Computed values

With optB88-vdW, we obtain for TiAlAs in Fdd2 (+2.4% biaxial strain in the (001) plane) a near-Fermi-level density of states (DOS, window half-width ≈ 0.2 eV) of 0.375 states/eV per atom, a total energy per atom referenced to zero strain of 15.94 meV atom⁻¹ and a direction-averaged in-plane stress σip (positive for tension) of 6.397 GPa.
Calculations on AgIn in #123 with r²SCAN yield a near-Fermi-level density of states (DOS, window half-width ≈ 0.2 eV) of 0.328 states/eV per atom and a mean carrier speed at the Fermi energy of 12.25 10⁵ m/s.
With PET-OMat-S (machine-learned potential), we obtain for YInB₂N₄ in #8 a bulk modulus of 112 GPa.
With MS2, we obtain for a sheet of tungsten ditelluride (WTe₂) a workfunction of 4.56 eV.
Calculations on NiCu₅ in #123 (+1% uniaxial strain along [100]) with PBEsol yield a lattice parameter c of 10.54 Å, a mass per unit volume of 9.310 g/cm3, a nearest-neighbor distance averaged over all atoms of 2.492 Å, a minimum first-shell distance around Ni of 2.471 Å, a distance from Ni to its farthest first-shell neighbor of 2.535 Å and an average strain perpendicular to the loading direction of -0.351 %.
With SevenNet-0 (machine-learned potential), we obtain for CuMnTe₂ in #166 a volume of 21.8 Å³/atom.
Calculations on GeSiC2 in R3m with PBE+D3 (remark: without LO-TO splitting) yield a highest phonon wavenumber at q = 0 (without LO–TO splitting) of 904 cm^-1.
Calculations on LuYSi₂O₇ in #15 with PBEsol yield a conduction-band effective mass of 0.48 mₑ.
With r²SCAN, we obtain for LiPtIn₂ in #225 a near-Fermi-level density of states (DOS, window half-width ≈ 0.2 eV) of 0.230 states/eV per atom and a mean carrier speed at the Fermi energy of 11.88 10⁵ m/s.
With HSE06@PBE, we obtain for Ga₂AlPAs₂ in #44 a calculated Eg (direct) of 1.734 eV.
With LDA, we obtain for Cu4PAs in P4mm (remark: doubtful: it includes the strain energy of another functional's geometry) a heat of formation of 0.00 eV/atom.
Calculations on TiTaWSi₆ in #3 with rSCAN yield a near-Fermi-level density of states (DOS, window half-width ≈ 0.2 eV) of 0.318 states/eV per atom.
With MACE-MPA-0 (machine-learned potential), we obtain for magnesium orthosilicate (Mg₂SiO₄) in #164 (+1% uniaxial strain along [0001]) a total energy per atom referenced to zero strain of 0.988 meV atom⁻¹ and a tension-positive uniaxial stress of 2.930 GPa.
Calculations on CsCaI₂Br in #47 (+2% biaxial strain in the (001) plane) with PBEsol yield a volume of 42.0 Å³/atom.
With r²SCAN+rVV10, we obtain for 2H-tungsten diselenide (remark: without LO-TO splitting) a highest phonon wavenumber at q = 0 (without LO–TO splitting) of 310 cm^-1. As measured, it has a highest zone-centre phonon of 310 cm⁻¹ (resonant Raman scattering).
With LAK, we obtain for B2 NdCd a net magnetic moment μ of 1.99 μB/atom.
Calculations on SiGe2 in P3m1 with PBEsol yield a heat of formation of 0.01 eV/atom.
Calculations on ordered W₀.₇₅Mo₀.₂₅S₂ in #44 (-3% biaxial strain in the (010) plane) with PET-MAD-S 1.6+D3(BJ) (machine-learned potential) yield a total energy per atom referenced to zero strain of 32.70 meV atom⁻¹ and a direction-averaged in-plane stress σip (positive for tension) of -9.798 GPa.
With rev-vdW-DF2, we obtain for SnMgS₂ in #99 a heat of formation of -0.80 eV/atom.
With PBEsol, we obtain for ordered Sc₀.₄In₀.₄Al₀.₂N in #160 a conduction-band effective mass of 0.40 mₑ.
Calculations on CdAs in #61 (+0.8% biaxial strain in the (001) plane) with PET-OMAD-S (machine-learned potential) yield a total energy per atom referenced to zero strain of 0.786 meV atom⁻¹ and a direction-averaged in-plane stress σip (positive for tension) of 0.705 GPa.
With PBEsol, we obtain for TaWN₂ in #187 a mass per unit volume of 15.77 g/cm3, a nearest-neighbor distance averaged over all atoms of 2.192 Å, a unit-cell parameter a of 2.886 Å, a lattice parameter c of 5.731 Å and a mean distance d_avg of the 6 nearest atoms from the Ta site of 2.210 Å.
Calculations on A-type gadolinia with r²SCAN yield a Voigt–Reuss–Hill shear modulus of 49.75 GPa, a VRH Young's modulus of 133.9 GPa, a second-order elastic constant C11 of 248.6 GPa, a second-order elastic constant C12 of 143.6 GPa, a second-order elastic constant C13 of 98.86 GPa and a second-order elastic constant C33 of 171.2 GPa. When Gd2O3 (C2/m) is measured, the shear modulus is 58.8 GPa (polycrystal, room-temperature moduli extrapolated linearly to zero porosity). When Gd2O3 (phase not stated) is measured, the Young's modulus is 124 GPa (ceramic, containing about 2% Tb, sintered at 1500 C).
With PBE, we obtain for GeSi₂O₆ in #5 (+0.5% biaxial strain in the (001) plane) a unit-cell parameter a of 8.851 Å, a lattice parameter b of 5.030 Å, a lattice parameter c of 5.565 Å, a mass per unit volume of 3.013 g/cm3, a nearest-neighbor distance averaged over all atoms of 1.645 Å and a minimum first-shell distance around Ge of 1.752 Å.